DFT results

- alpha-lithium nitride, +3% equibiaxial strain in (10-10): GGA-PBEsol unit cell dimension c 3.965 angstrom, theoretical density 1.265 g/cm3, average nearest-neighbour interatomic distance 2.018 angstrom, shortest center-to-vertex distance in the N coordination polyhedron 1.982 angstrom, longest N–neighbour distance in the first coordination sphere 2.135 angstrom, perpendicular strain ε⊥ along the (10-10) normal -0.733 % [experimental value: unstrained Li3N (P6/mmm): a = 3.66, c = 3.89 Å; unstrained Li3N (hexagonal, P6/mmm): density = 1.27 g/cm³ (298 K)]
- Ta3W3N4 (P4mm): GGA-PBEsol lowest Γ-point phonon frequency excluding acoustic modes (imaginary reported as negative) 74.32 1/cm
- ordered SnS0.5Se1.5 (P3m1): PBE+D3(BJ) C33 30.61 GPa, C44 10.87 GPa
- ordered AlAs0.5Sb0.5 (R3m), -0.75% equibiaxial strain in (0001): PBE+D3(BJ) cell volume per atom 25.7 Å³ per atom
- Cs3KAg2Bi2 (Pm): PET-OMat-S (machine-learned potential) cell volume per atom 44.3 Å³ per atom
- α-quartz germanium dioxide, uniaxial [1-100] strain of -0.75%: rigid-ion Morse (force field) cell volume per atom 16.5 Å³ per atom [experimental value: unstrained GeO2 (P3121): volume = 13.54 Å³/atom (298 K, diffraction)]
- antimony tribromide (C2/m), uniaxial [100] strain of -2.4%: HSE06@PBE computed smallest valence-to-conduction band gap at the same k-point 2.844 eV
- W2MoCrN4 (P-3m1), uniaxial [11-20] strain of -0.75%: r2SCAN meta-GGA (remark: doubtful) computed Eg 0.00 eV
- BiPS3, 2D form: PBE+D3(BJ) computed Eg 0.74 eV
- Mn2IrPd (C2/m), +1% biaxial strain in the (001) plane: GGA-PBEsol lattice constant a 8.675 angstrom, b-axis length 2.789 angstrom, unit cell dimension c 4.588 angstrom, theoretical density 12.48 g/cm3, average nearest-neighbour interatomic distance 2.617 angstrom, shortest center-to-vertex distance in the Ir coordination polyhedron 2.605 angstrom
- ordered GaTe0.25Se0.75 (P3m1), uniaxial [0001] strain of -0.5%: r2SCAN+D3(BJ) CBM effective mass 0.12 m0
- Sc2AlY3N6 (P2/m): r2SCAN meta-GGA formation energy per atom -1.84 eV/atom
- VFeCoNi (Pmmm): GGA-PBE (remark: doubtful) theoretical density 8.272 g/cm3, average nearest-neighbour interatomic distance 2.509 angstrom, lattice constant a 3.522 angstrom, b-axis length 3.575 angstrom, unit cell dimension c 3.578 angstrom, ⟨d⟩ from the V site to its 12 NNs 2.516 angstrom
- LiScAs2O7 (C2), uniaxial [100] strain of +1.2%: GGA-PBEsol longest Li–neighbour distance in the first coordination sphere 2.172 angstrom, average lateral strain -0.294 %
- Ti4VN5 (Immm): vdW-DF2 cell volume per atom 10.0 Å³ per atom
- LiCaMg2 (P4/mmm), +3.6% biaxial strain in the (001) plane: SCAN cell volume per atom 26.9 Å³ per atom
- hexagonal cadmium telluride: GGA-PBE C33 65.42 GPa, C44 11.56 GPa, Poisson's ratio (Voigt–Reuss–Hill average) 0.335, longitudinal wave speed cL in a polycrystal 3.175 km s⁻¹, S-wave velocity of the polycrystalline material 1.583 km s⁻¹, Debye temperature from elastic wave velocities 159.4 K [experimental value: CdTe (F-43m): Poisson's ratio = 0.4, longitudinal speed of sound = 3.08 km/s, Debye temperature = 162 K; CdTe (zincblende, F-43m): transverse speed of sound = 1.7 km/s (300 K)]
- ordered Si0.375Ge0.625 (P-43m), +1% equibiaxial strain in (001): CHGNet 0.3.0 (machine-learned potential) cell volume per atom 22.6 Å³ per atom
- ZnPb2O3, 2D form: GGA-PBE average nearest-neighbour interatomic distance 2.181 angstrom, thickness between the outermost atoms 2.392 angstrom, lattice constant a 5.685 angstrom, b-axis length 17.20 angstrom, ⟨d⟩ from the Pb site to its 4 NNs 2.356 angstrom
- Be2Zn3Se2Te3 (R3m): PBEsol+U mh* (harmonic average over directions) 0.286 m0
- Ti2CoCu (P2_1/m): PET-OMat-S (machine-learned potential) cell volume per atom 13.9 Å³ per atom
- Na4MoWO8 (F-43m), under uniaxial strain of +2.4% in the [110] direction, other dimensions fixed: optB88-vdW (remark: doubtful) CBM effective mass 7.29 m0
- rock-salt thallium iodide: rev-vdW-DF2 computed smallest valence-to-conduction band gap at the same k-point 1.957 eV [experimental value: TlI (Cmcm): band gap = 2.8 eV]
- ordered MoS1.5Se0.5 (P3m1): PBE+D3(BJ) C33 66.18 GPa, C44 21.54 GPa, Poisson's ratio (Voigt–Reuss–Hill average) 0.205
- SrHfTe6, 2D form: GGA-PBEsol (remark: doubtful) E_vac − EF 4.28 eV
- LuBiAl2O6 (P4/mmm): r2SCAN+rVV10 (remark: doubtful) mh* (harmonic average over directions) 1.422 m0
- AgCuAs2S2 (Pmn2_1), -0.5% equibiaxial strain in (001): MACE-MPA-0 (machine-learned potential) cell volume per atom 22.0 Å³ per atom
- NiAs-type chromium monotelluride: CHGNet 0.3.0 (machine-learned potential) cell volume per atom 23.2 Å³ per atom [experimental value: volume = 21.31 Å³/atom (diffraction)]
- Ag2Sb2S3Te3 (Cm): MACE-MPA-0 (machine-learned potential) formation energy per atom -0.04 eV/atom
- indium monoselenide, 2D form, +1.5% equibiaxial in-plane strain: GGA-PBE mh* (harmonic average over directions) 2.836 m0, strain energy per atom 3.052 meV/atom, average in-plane stress (tensile positive) 0.873 N/m
- Mn2PBr (Cm), uniaxial [100] strain of -1%: GGA-PBE cell volume per atom 19.8 Å³ per atom
- NbFe3 (Fm-3m): GGA-PBEsol formation energy per atom -0.08 eV/atom